Sm2ThAlC in P4/mmm, No. 123 by PBEsol, at 300 K with vibrations → atomic volume at 300 K with phonon contributions (PBEsol) 24.65 Å^3/atom
PaAs2 in P4/nmm, No. 129 by PBEsol, at 300 K with vibrations → atomic volume at 300 K with phonon contributions (PBEsol) 21.24 Å^3/atom; vs experiment: volume = 21.33 Å³/atom (diffraction)
Hf3BN in R-3m by PBEsol, at 300 K with vibrations → atomic volume at 300 K with phonon contributions (PBEsol) 14.42 Å^3/atom
LTB in I41cd, No. 110 by PBEsol, at 300 K with vibrations → atomic volume at 300 K with phonon contributions (PBEsol) 9.16 Å^3/atom; vs experiment: volume = 8.85 Å³/atom (diffraction)
full-Heusler Ru2MnSb by PBEsol, at 300 K with vibrations → atomic volume at 300 K with phonon contributions (PBEsol) 14.75 Å^3/atom
Ti2AlB2 in P-6m2 by PBEsol, at 300 K with vibrations → atomic volume at 300 K with phonon contributions (PBEsol) 11.97 Å^3/atom
Dy2AuAl6Si4 in R-3m, No. 166 by PBEsol, at 300 K with vibrations → atomic volume at 300 K with phonon contributions (PBEsol) 19.42 Å^3/atom; vs experiment: volume = 19.61 Å³/atom (293 K, diffraction)
YScAu in Pnma, No. 62 by PBEsol, at 300 K with vibrations → atomic volume at 300 K with phonon contributions (PBEsol) 23.24 Å^3/atom
Mg2Zn2Mo5N9 in R3m, No. 160 by PBEsol, at 300 K with vibrations → atomic volume at 300 K with phonon contributions (PBEsol) 9.93 Å^3/atom
La4Pb3 in I-43d, No. 220 by PBEsol, at 300 K with vibrations → atomic volume at 300 K with phonon contributions (PBEsol) 33.63 Å^3/atom; vs experiment: volume = 33.81 Å³/atom (diffraction)
RuRh3As12 in R-3, No. 148 by PBEsol, at 300 K with vibrations → atomic volume at 300 K with phonon contributions (PBEsol) 19.02 Å^3/atom
tantalum diantimonide in C2/m, No. 12 by PBEsol, at 300 K with vibrations → atomic volume at 300 K with phonon contributions (PBEsol) 22.28 Å^3/atom
niobium monoboride in Fm-3m, No. 225 by PBEsol, at 300 K with vibrations → atomic volume at 300 K with phonon contributions (PBEsol) 12.07 Å^3/atom; vs experiment: NbB (Cmcm): volume = 11.39 Å³/atom (diffraction)
ThTiO4 in I41/amd, No. 141 by PBEsol, at 300 K with vibrations → atomic volume at 300 K with phonon contributions (PBEsol) 14.74 Å^3/atom
HfNb4SnC4 in R3m by PBEsol, at 300 K with vibrations → atomic volume at 300 K with phonon contributions (PBEsol) 13.13 Å^3/atom
Rb2Mo3As3 in P-6m2 by PBEsol, at 300 K with vibrations → atomic volume at 300 K with phonon contributions (PBEsol) 26.22 Å^3/atom